Calculated properties

Cs2P3 in Fmmm, No. 69; HSE; computed lowest direct bandgap: 1.43 eV
(NO2)BiF6 in Cmmm, No. 65; HSE; computed bandgap energy: 5.03 eV
CsSb2Se4 in P-1, No. 2; r²SCAN; magnetic moment: 0.00 μ_B/atom
Ta2O5 in I41/amd; HSE; computed lowest direct bandgap: 4.32 eV [experiment: Ta2O5 (Amm2): band gap 4.0 eV (powder, diffuse reflectance)]
HfO2 in P-3m1; vdW-DF3-opt2; ΔE_f: -3.43 eV/atom [experiment: HfO2 (monoclinic, P21/c): formation enthalpy -1144 kJ/mol]
Ba3Fe2TeO9 in P-3m1, No. 164; r2SCAN+U; density: 6.61 g/cm³
CaY2SnTe2 in P-3m1, No. 164; r²SCAN; density: 5.28 g/cm³; density of states at the Fermi level: 0.10 per eV per atom
LiCa in Pm-3m, No. 221; GGA-PBE; ΔE_f: 0.01 eV/atom
TlCa2LuO5 in Cmc2_1, No. 36; r²SCAN; density: 7.20 g/cm³; decomposition energy ΔE_d (compound minus competing phases): 31 meV atom⁻¹; cohesive energy (E_coh): 5.45 eV/atom
Nb5Al3B in P6_3/mcm, No. 193, compare: mixture; LDA against the same mixture; energy above the competing phase assemblage in the local-density approximation: 32 meV atom⁻¹
FeVOF6 in Ima2; r2SCAN+U; computed lowest direct bandgap: 2.50 eV
TlSbP2Se6 in P2_1, No. 4; r²SCAN; r2SCAN electronic dielectric constant: 8.59
NaAgAs2S4 in P1, No. 1; r²SCAN; density: 3.84 g/cm³; cohesive energy (E_coh): 3.10 eV/atom
GdLuAl6 in Fm-3m, No. 225; r²SCAN; shear elastic modulus: 69.2 GPa; E: 163 GPa
Rb2CuCl4·2H2O in P4_2/mnm, No. 136; r2SCAN+rVV10; ΔE_f: -1.41 eV/atom
As2TeSeS in P1, No. 1; r2SCAN+D4; density: 4.40 g/cm³; decomposition energy ΔE_d (compound minus competing phases): 57 meV atom⁻¹